How well do first-principles methods describe Nb2CSb MAX phase?

Lattice constant c. Calculations give 12.87 Å with DFT (r2SCAN). Experiment gives 13.21 Å (powder, X-ray diffraction).

Lattice constant a. Calculations give 3.385 Å with DFT (r2SCAN). Experiment gives 3.329 Å (powder, X-ray diffraction).